Simulation summary

Within HSE06, InGa2BAs3P (space group Cm) is found to have a calculated band gap of 0.70 eV.
Cu2In intermetallic (space group C2/c) was studied in PBEsol, where its calculated band gap equals 0.00 eV.
chalcopyrite AgGaS2 (-1.5% biaxial strain parallel to (110)) was studied in PBEsol, where its calculated band gap equals 0.99 eV. Experimentally, unstrained AgGaS2 (I-42d) has a band gap of 2.7 eV.
In3AlPSb3 (space group Amm2) was studied in HSE06, where its calculated band gap equals 0.42 eV.
AlBN2 (space group R3m) (+1% biaxial strain parallel to (0001)) was studied in HSE06, where its calculated band gap equals 4.47 eV.
Within DSH, Na3InP2 (space group Ibam) (-2% biaxial strain in the (001) plane) is found to have a calculated band gap of 1.85 eV. Measurements on unstrained Na3InP2 (P21/c) find a band gap of 1.37 eV (powder, UV-Vis reflectance).
Within GW (G₀W₀@PBEsol), Zn2HfSnO6 (space group R3) is found to have a calculated band gap of 4.08 eV.
Within GW (G₀W₀@PBE), Na2Ga2O2SSe (space group Pm) (+2% biaxial (001) strain at constant perpendicular cell length) is found to have a calculated band gap of 3.91 eV.
Within HSE06, CsRbK4Te2H2 (space group I4/mmm) ([110] axis strained uniaxially by -1.5%) is found to have a calculated band gap of 3.18 eV.
Ta3Nb4 intermetallic (space group I4/mmm) (+1.5% biaxial strain parallel to (110)) was studied in HSEsol, where its calculated band gap equals 0.00 eV.
Within HSE06, FrKF2 (space group R-3m) (-1.2% biaxial strain in the (0001) plane) is found to have a calculated band gap of 6.95 eV.
Within optB88-vdW, CaSrSTe (space group R3m) is found to have a calculated band gap of 1.70 eV.
cadmium scandium selenide (CdScSe2) (space group P4/mmm) was studied in r2SCAN, where its calculated band gap equals 0.00 eV.
iron hafnium silicide (Fe4HfSi3) (space group P4/mmm) was studied in WC+SOC, where its calculated band gap equals 0.00 eV.
BiSbSeTe2 (space group P2/m) (-1.5% uniaxial strain along [010]) was studied in HSE06+D3(BJ), where its calculated band gap equals 0.21 eV.
ordered Si0.5Sn0.25Ge0.25 (space group Cc) ([001] axis strained uniaxially by +1%) was studied in LDA, where its calculated band gap equals 0.47 eV.
Within GW (G₀W₀@HSE06), O (space group P42/mnm) (under 1.5 GPa) is found to have a calculated band gap of 8.00 eV.
Within HSE06, ordered In0.25Ga0.75Sb (space group Pmm2) is found to have a calculated band gap of 0.48 eV. As measured, In0.25Ga0.75Sb (alloy, F-43m) has a band gap of 0.5 eV (polycrystal, 300 K, electrical and optical).
Within OFR2, Ta2V3Nb intermetallic (space group R-3m) is found to have a calculated band gap of 0.00 eV.
Within HSE06, ordered Mg0.6Zn0.4O (space group R-3m) (-0.8% biaxial strain parallel to (0001)) is found to have a calculated band gap of 4.78 eV.
indium gallium aluminum oxide (InGa2AlO6) (space group R-3) (under 5 GPa) was studied in HSEsol, where its calculated band gap equals 4.50 eV.
Within DD-r2SCANH, OF2 (space group I41/amd) (under 1 GPa) is found to have a calculated band gap of 11.61 eV.
magnesium mercury zinc telluride (MgHg2ZnTe4) (space group I-42m) was studied in DD-r2SCANH, where its calculated band gap equals 1.27 eV.
BaCuSbSe3 (space group P21/m) was studied in HSE06, where its calculated band gap equals 1.42 eV.